r²SCAN+rVV10 gives rubidium aluminum antimonide (RbAlSb2) [P2_1, #4] a formation energy of -0.42 eV/atom.
r²SCAN+U gives iron oxide (Fe2O3) [P3_121, #152] a density of 3.66 g/cm³ and an energy above competing phases of 162 meV/atom. Measurements on Fe2O3 (hematite, R-3c) find a density of 5.1 g/cm³ (natural mineral).
PBE+U gives iron chromium oxide (FeCrO4) [I4_1md, #109] a density of 4.75 g/cm³ and a states at Fermi level of 0.03 per eV per atom.
HSE06 predicts that RbInSn2Te6 [P-31m] has a calculated least direct gap of 0.85 eV.
DD-r²SCANH with spin-orbit coupling gives AuNaCO3 [P6_3/mcm, #193] an excess of the least direct gap over the band gap by DD-r2SCANH of 0.00 eV.
r2SCAN gives cesium silver zirconium fluoride (Cs2Ag3ZrF12) [R-3m, #166] a magnetic moment of 0.06 μB/atom.
r²SCAN+U predicts that lithium manganese vanadium oxide (Li2MnVO4) [Imma, #74] has a calculated least direct gap of 0.64 eV.
r2SCAN gives NiHf2AsP [P6_3/mmc, #194] a volume of 16.2 Å³/atom.
PBE linear response gives cesium manganese iron arsenide (Cs3Mn2Fe4As6) [Immm, #71] (transition: Néel) a Curie-Weiss temperature by linear response of -1751 K.
r2SCAN predicts that intermetallic Fe2RhIr [Fm-3m, #225] has a largest atomic moment of 3.39 μB, a magnetisation of 0.00 T, a size of the spin polarisation at Fermi level of 0.0 % and a lead of parallel spins over the best other order of -42 meV per magnetic atom.
r²SCAN+U gives CoSeO3·H2O [P2_1, #4] a density of 3.63 g/cm³.
r2SCAN predicts that lithium magnesium hydride (LiMg2H5) [Cmcm, #63] has a magnetic moment of 0.00 μB/atom.
the learned potential PET-MAD, at its own relaxed structure and not DFT's gives intermetallic LiLuPtIn [F-43m, #216] a volume, as a learned potential alone relaxes it of 18.20 Å³ per atom, a formation energy, as a learned potential alone relaxes it of -0.875 eV per atom and an energy above rivals, as a learned potential alone relaxes it of 17 meV per atom.
PBE gives L21 SnPd2Y a magnetic moment of 0.00 μB/atom.
r²SCAN+D3 predicts that Sb6O13 [C2, #5] has a density of 5.64 g/cm³ and an energy above competing phases of 56 meV/atom.
HSE06 gives cesium rubidium arsenide (CsRb2As) [Pmmn, #59] a calculated band gap of 1.22 eV.
r2SCAN predicts that intermetallic TaIr7 [Fmmm, #69] has a magnetic moment of 0.00 μB/atom.
r2SCAN gives actinium magnesium oxide (Ac2MgO4) [I4/mmm, #139] a formation energy of -3.28 eV/atom.
PBE gives intermetallic CaAuIn2 [Cmcm, #63] a volume of 24.4 Å³/atom. In experiments on it, the volume is 23.29 Å³/atom (diffraction).
r2SCAN gives tetragonal CrB [I4_1/amd, #141] a bulk modulus of 273 GPa. Experiment gives CrB (Cmcm) a bulk modulus of 269 GPa (powder, X-ray diffraction under hydrostatic compression).
HSE06 predicts that rock-salt RbF has a calculated band gap of 7.75 eV. When it is measured, the band gap is 10.3 eV (rock salt, mostly low-temperature values).
r²SCAN+U gives Fe6OF11 [Amm2, #38] a magnetic moment of 0.06 μB/atom.
r2SCAN gives titanium cobalt hydride (TiCoH) [Pmma, #51] a bulk modulus of 167 GPa.
r²SCAN+rVV10 gives Co3TeO6 [R3, #146] a formation energy of -1.20 eV/atom.